Crystal & Space group & Functional & Average volume per atom [A^3/atom] & experiment \\
\hline
Rb2VF5 & P4/mmm & r2SCAN+U & 19.0 & - \\
La$_2$AcAu$_3$Sb$_4$ & I$\bar{4}$2d, #122 & r2SCAN+rVV10 & 26.8 & - \\
CsReC2 & Fd-3m & DFT (PBE) & 21.5 & - \\
KScP$_2$O$_6$ & P6$_3$/mmc, #194 & r2SCAN meta-GGA & 14.2 & - \\
K$_2$MnCl$_2$F$_4$ & I4/mmm, #139 & r2SCAN+U & 21.1 & - \\
Y3Cu4Si4 & Immm & DFT (PBE) & 16.9 & - \\
TiOsP & P4/nmm, #129 & r2SCAN+rVV10 & 14.5 & - \\
Ca$_3$ThS$_4$ & P6$_3$/mmc, #194 & r2SCAN+rVV10 & 22.9 & - \\
Cs2AuCl4 & Cmmm & HSE06 hybrid DFT & 36.7 & - \\
Cs$_2$ThUTe$_6$ & Fm$\bar{3}$m, #225 & r2SCAN+rVV10 & 42.8 & - \\
Cs$_2$MgPd$_3$Tl$_4$ & R$\bar{3}$m, #166 & r2SCAN meta-GGA & 30.4 & - \\
Mg$_3$WN$_4$ & Pmn2$_1$, #31 & DFT (PBEsol) & 12.8 & - \\
Ca$_2$CrNbO$_6$ & P2$_1$/c, #14 & r2SCAN+U & 11.5 & - \\
CsAuBr4 & P21/c & r2SCAN+rVV10 & 35.1 & - \\
PbI2 & P63mc & DFT (PBE) & 49.5 & volume 41.84 Å³/atom (diffraction) \\
Hf$_9$Ni$_{11}$ & I4/m, #87 & r2SCAN meta-GGA & 15.4 & - \\
Pa(BH$_4$)$_4$ & I$\bar{4}$2m, #121 & r2SCAN meta-GGA & 7.1 & - \\
Li$_2$GeN$_2$ & P2$_1$/c, #14 & r2SCAN+rVV10 & 9.9 & - \\
AgCrO$_3$ & C2/c, #15 & r2SCAN+U & 13.4 & - \\
Ba3TaVO8 & P-3 & r2SCAN meta-GGA & 15.6 & - \\
TlAg$_2$AsS$_4$ & I222, #23 & r2SCAN+rVV10 & 23.0 & - \\
GdZrN2 & R-3m & r2SCAN meta-GGA & 13.4 & - \\
GeF$_2$ & Pbcn, #60 & r2SCAN+rVV10 & 15.3 & GeF2 (P212121): volume 16.73 Å³/atom (diffraction) \\
Ta$_3$Ir & Pm$\bar{3}$n, #223 & r2SCAN meta-GGA & 17.0 & - \\